Simulation summary

According to DD-r2SCANH, a neutral Al-on-P antisite (site 2 of 2) in Al5P3Sb2 in Imm2 (50-atom cell) has a calculated maximum gap around the Fermi energy of 0.329 eV and a largest atomic spin magnetic moment of 0.156 μB. According to r2SCAN0, a sulfur-on-oxygen substitution (S_O) (site 2 of 3) in Fe2 K6 O5 in No. 8 (1 in every 10 substituted) has a calculated maximum gap around the Fermi energy of 3.595 eV, a calculated E_LUMO − E_HOMO of 3.595 eV, a net spin magnetic moment per cell of 0.000 μB and a largest atomic spin magnetic moment of 3.510 μB. At the WC level, a hydrogen-on-oxygen substitution (H_O) in O4 Si1 Zr1 in No. 141 (1 in every 24 substituted) shows a calculated maximum gap around the Fermi energy of 3.921 eV and a calculated E_LUMO − E_HOMO of 0.252 eV. Experiment gives undoped O4 Si1 Zr1 (I41/amd) a band gap of 7.1 eV (estimate from synchrotron-excited luminescence spectra). At the r2SCAN+rVV10 level, Mo5S6Se4 in Cm shows a calculated maximum gap around the Fermi energy of 1.007 eV and a calculated E_LUMO − E_HOMO of 1.007 eV.